Computed values

ZrPtAl (P-62c), Au substitutional on Pt (next to 6 Al and 3 Zr), 1 in every 12 substituted; HSE06; electronic DOS in a window of about ±0.4 eV centered on the Fermi energy: 0.282 states/eV per atom
ScHf3Ir12 (P4/mmm); r²SCAN+SOC; electronic DOS in a window of about ±0.4 eV centered on the Fermi energy: 0.784 states/eV per atom
PdCuTe4 (P2/m), neutral Pd vacancy, supercell size: 24 atoms; r²SCAN (remark: doubtful: the cells may differ in a second way, such as a distortion that only some of them made, so their differences needn't come from the stated change); electronic DOS in a window of about ±0.4 eV centered on the Fermi energy: 0.473 states/eV per atom
CdSnSb2 (I-42d); LDA; elastic stiffness coefficient c44: 27.52 GPa; Poisson's ratio (Hill): 0.303; polycrystalline longitudinal sound velocity: 3.537 km s⁻¹; aggregate shear-wave velocity VS: 1.882 km s⁻¹; Debye temperature (elastic): 194.8 K
Sc3Ir2Cu (P4/mmm), neutral antisite Sc on the Ir sublattice, pure-element reservoirs, 24-atom supercell; r²SCAN; energy of formation: 3.12 eV
V2IrC, film with its surfaces parallel to the (11-20) planes, thickness t ≈ 7 Å (ordered-cell indices); PBEsol; electronic DOS in a window of about ±0.2 eV centered on the Fermi energy: 0.901 states/eV per atom
Zr2PdAl2 (P4/mbm); LDA (remark: doubtful: it includes the strain energy of another functional's geometry); E_f: -0.63 eV atom⁻¹
rock salt NbC (Fm-3m), Mg substitutional on Nb, 1 in every 16 substituted; BEEF-vdW (remark: doubtful); substitutional energy: 2.01 eV
K2SiAs2 (Ibam), neutral Ne interstitial, supercell size: 30 atoms; HSE06; computed maximum gap around the Fermi energy: 1.739 eV; computed HOMO-LUMO gap: 1.739 eV
Nb2Mo16C9 (C2), intermediate pair; r²SCAN+rVV10; electronic DOS in a window of about ±0.4 eV centered on the Fermi energy: 0.569 states/eV per atom; defect pairing energy (negative when pairing is favourable): -0.026 eV
Mg3InAlO6 (R3m), neutral interstitial Mg, supercell size: 33 atoms; r²SCAN; max. displacement of host atoms: 1.037 Å
Mg3Zr4 (I4/mmm); PBEsol; lowest zone-center optical phonon frequency (negative if imaginary): 50.04 cm-1
FeCo5Ni2 (I4/mmm), (100) face, d_slab = 3.5 Å; WC; electronic DOS in a window of about ±0.2 eV centered on the Fermi energy: 1.441 states/eV per atom; highest spin magnetic moment among all atomic sites: 2.993 Bohr magnetons
ScTe (P4/nmm), neutral Te-on-Sc antisite, 32-atom cell; PBEsol; electronic DOS in a window of about ±0.4 eV centered on the Fermi energy: 0.636 states/eV per atom
Pt5NiAs (Pmmm), Si substitutional on As, 1 in every 4 substituted; PBEsol; a-axis length: 3.861 Å; unit-cell edge length b: 3.859 Å; unit cell dimension c: 7.066 Å; average nearest-neighbor distance at the 8-coordinate dopant site: 2.460 Å; volumetric strain based on volume per atom: -0.958 %
Ba2VS4 (I4/mmm), In substitutional on vanadium, 1 in every 5 substituted; PET-OMat-S (machine-learned potential); substitutional energy: 1.52 eV
LuAuSi (P-6m2); r²SCAN+SOC; electronic DOS in a window of about ±0.2 eV centered on the Fermi energy: 0.198 states/eV per atom
MgV2O2F6 (C2); r²SCAN; highest spin magnetic moment among all atomic sites: 0.850 Bohr magnetons
Fe5Si3 (Cmmm); PET-OMat-S (machine-learned potential); volume per atom: 10.6 Å³ per atom; vs observed: Fe5Si3 (P63/mcm): volume 11.58 Å³/atom (diffraction)
Sc3NO3 (P2_1/m), (010) face, d_slab = 6.3 Å; HSE06; computed band gap Eg: 3.80 eV
NaFeAlH6 (P312), neutral antisite Al on the Fe sublattice, pure-element reservoirs, 72-atom supercell; PET-OMat-S (machine-learned potential); energy of formation: 0.76 eV
Ca2MnBiO6 (C2/m); r²SCAN (remark: not the ground state); net spin moment: 0.32 μ_B/atom
Mg2SnZnO4 (Pmm2), Cu substituting for Zn, 1 in 4; HSE06+D3(BJ) (remark: doubtful: it includes the strain energy of another functional's geometry); substitutional energy: 1.95 eV
Zr2CrN3 (Immm); HISS; net spin moment: 0.47 μ_B/atom
ScTl2InBr6 (R3), Cl substitutional on Br (site 2 of 2), 1 in every 18 substituted; HSE06; a-axis length: 7.996 Å; unit cell dimension c: 20.24 Å; average distance from the dopant site to its nearest neighbor: 2.479 Å; volumetric strain based on volume per atom: -0.778 %
K2SrCd2O4 (C2/m), neutral interstitial O, supercell size: 27 atoms; HSE06; max. displacement of host atoms: 0.491 Å
CuHg2AlTe4 (Pmn2_1); LDA (remark: doubtful: it includes the strain energy of another functional's geometry); E_f: -0.20 eV atom⁻¹
Hf3Ge2 (P4/mbm), (101) face, d_slab = 9.7 Å; HSE06; electronic DOS in a window of about ±0.2 eV centered on the Fermi energy: 0.560 states/eV per atom
TiTa2Sb (P42/mmc), Hf substituting for Ti, 1 in 8; MS-PBEl; electronic DOS in a window of about ±0.4 eV centered on the Fermi energy: 0.968 states/eV per atom
ScMn2Ga4 (I4/mmm), Nb substitutional on Sc, 1 in every 4 substituted; PBEsol; a-axis length: 6.304 Å; unit cell dimension c: 5.101 Å; average nearest-neighbor distance at the 4-coordinate dopant site: 2.633 Å; volumetric strain based on volume per atom: -0.595 %
Pd3Ni, (0001) film, about 9 Å thick, with Pt for the outermost Pd; r²SCAN (remark: doubtful); electronic DOS in a window of about ±0.2 eV centered on the Fermi energy: 1.044 states/eV per atom
Cs2CdNiF6 (Fm-3m), Ga substitutional on Cd, 1 in every 4 substituted; HLE16 (remark: not the ground state); net spin magnetization integrated over the cell: 7 Bohr magnetons; highest spin magnetic moment among all atomic sites: 1.622 Bohr magnetons